{"compound": "K4HgSb2", "space_group": "R-3m", "method": "DFT-PBEsol", "remark": "doubtful", "direction-averaged optical dielectric constant": 5.608, "static refractive index n(0) averaged over directions": 2.368}
{"compound": "K2Na2SiO4", "space_group": "C2/m", "method": "DFT-r2SCAN", "remark": "doubtful", "direction-averaged optical dielectric constant": 3.499, "static refractive index n(0) averaged over directions": 1.871}
{"compound": "strontium orthoplumbate", "space_group": "Cmce", "system": "lattice fixed to that of Sr2SnO4", "method": "DFT-r2SCAN", "direction-averaged optical dielectric constant": 4.152, "static refractive index n(0) averaged over directions": 2.038}
{"compound": "Ra4AsP3H4", "space_group": "R3m", "method": "DFT-PBEsol", "remark": "doubtful", "direction-averaged optical dielectric constant": 7.162, "static refractive index n(0) averaged over directions": 2.676}
{"compound": "Rb2ZrClI3Br2", "space_group": "Cm", "system": "uniaxial [001] strain of +2%", "method": "r2SCAN+D3(BJ)", "direction-averaged optical dielectric constant": 3.423, "static refractive index n(0) averaged over directions": 1.850}
{"compound": "ZrSnO4", "space_group": "P212121", "method": "DFT-PBEsol", "direction-averaged optical dielectric constant": 5.464, "static refractive index n(0) averaged over directions": 2.337}
{"compound": "LaTaO4", "space_group": "Cmc21", "method": "r2SCAN+D3(BJ)", "direction-averaged optical dielectric constant": 4.692, "static refractive index n(0) averaged over directions": 2.166, "measured": "LaTaO4 (monoclinic P21/c): electronic permittivity 4.63 (ceramic, 300 K, infrared reflectivity fit)"}
{"compound": "ordered Cs0.5Rb0.5NaTiO3", "space_group": "Amm2", "method": "DFT-PBEsol", "direction-averaged optical dielectric constant": 3.554, "static refractive index n(0) averaged over directions": 1.885}
{"compound": "In3Al4P3As4", "space_group": "R3m", "method": "DFT-PBEsol", "remark": "doubtful", "direction-averaged optical dielectric constant": 10.48, "κl,avg (300 K) [W/m-K]": 16.28, "in-plane (⊥ c) lattice thermal conductivity at 300 K [W/m-K]": 19.55, "κL,c(300 K) [W/m-K]": 9.757, "lattice thermal conductivity (κxx + κyy + κzz)/3 at 300 K with one isotope per element [W/m-K]": 16.31, "static refractive index n(0) averaged over directions": 3.237}
{"compound": "SrMgO2", "space_group": "P4/nmm", "method": "DFT-PBEsol", "direction-averaged optical dielectric constant": 3.682, "static refractive index n(0) averaged over directions": 1.919, "signed birefringence (nε − nω)": 0.071}
{"compound": "lithium metatitanate", "space_group": "Cmmm", "method": "DFT-r2SCAN", "direction-averaged optical dielectric constant": 4.592, "static refractive index n(0) averaged over directions": 2.143}
{"compound": "ordered Mg0.5Cd0.5S0.25Se0.75", "space_group": "P3m1", "system": "(11-20) plane strained biaxially by -1%", "method": "r2SCAN+D4", "direction-averaged optical dielectric constant": 5.003, "static refractive index n(0) averaged over directions": 2.237}